Computed values

calcite-type nickel carbonate by r²SCAN (remark: not the ground state) → largest local magnetic moment (spin contribution) 1.704 μ_B; vs experiment: ordered moment 1.9 μB (for Ni, at 4.5 K, by neutron diffraction, on a powder)
WHfEuAgO6 (F-43m) by PBEsol+U → largest local magnetic moment (spin contribution) 6.734 μ_B
KBa2Fe3O6 (Fmmm) by PBE+U → largest local magnetic moment (spin contribution) 3.680 μ_B
NbHf2TiO8 (Cmmm), +2.4% biaxial strain in the (001) plane by WC → largest local magnetic moment (spin contribution) 0.446 μ_B
La2Ag2Mn3O10 (I4/mmm) by r²SCAN → largest local magnetic moment (spin contribution) 3.050 μ_B
NiNaSi2O6 (C222) by r²SCAN → largest local magnetic moment (spin contribution) 2.020 μ_B
Cr2IrBa3O9 (P63/mmc) by r²SCAN → largest local magnetic moment (spin contribution) 2.600 μ_B
Pb2Ir2La5Gd3 (F-43m) by PBE+U → largest local magnetic moment (spin contribution) 6.970 μ_B
Sn3PtCo2Sc3 (P-62m) by PBE → largest local magnetic moment (spin contribution) 0.520 μ_B
MnCaCO5 (Cm) by PBE+U → largest local magnetic moment (spin contribution) 3.600 μ_B
MoNiBa2O6 (Fm-3m), on the lattice of Sr2NiMoO6 by PBE → largest local magnetic moment (spin contribution) 1.591 μ_B; vs experiment: MoNiBa2O6 (Fm-3m): ordered moment 2.04 μB (for Ni, by neutron diffraction, on a powder)
Fe3Mn2O8 (Cmce) by r²SCAN → largest local magnetic moment (spin contribution) 4.040 μ_B
Au2NiF5 (Cmcm) by r²SCAN → largest local magnetic moment (spin contribution) 1.760 μ_B
ordered MnSe0.5Te0.5 (P2/m), +3% uniaxial strain along [001] by PBE → largest local magnetic moment (spin contribution) 4.089 μ_B, elastic strain energy 5.173 meV/atom, σ_uniaxial (tensile > 0) 2.638 GPa
VWSeTe3 (P3m1), on the lattice of WMoSeTe3 by LDA → largest local magnetic moment (spin contribution) 0.812 μ_B
NiMnO2 (P2/m) by LAK → largest local magnetic moment (spin contribution) 4.455 μ_B